crystal; space group; case; method; remark; result; lab value
Zn3SeTe2; P3m1, No. 156; -; PBEsol; -; hole conductivity effective mass (directional harmonic mean) 0.182 m0; -
CuRhO2; R-3m, No. 166; 6 GPa; SevenNet-0 (machine-learned potential); doubtful: it relaxed to a cell whose proportions differ from the given one's by over 8%; volume 11.3 Å³ per atom; CuRhO2 (R-3m) at ambient pressure: volume 11.71 Å³/atom (diffraction)
rock-salt NaBr; Fm-3m; +3% biaxial strain in the (001) plane; PBEsol; without LO-TO splitting; highest phonon wavenumber at q = 0 (without LO–TO splitting) 154 cm^-1; NaBr (Fm-3m): highest zone-centre phonon 135 cm⁻¹ (film, far-infrared transmission)
WMoAsP; Pmm2; +3% uniaxial strain along [010]; PET-OMat-S (machine-learned potential); -; "E(ε) − E(0) 11.77 meV per atom; axial stress under uniaxial loading (tensile positive) 7.540 GPa"; -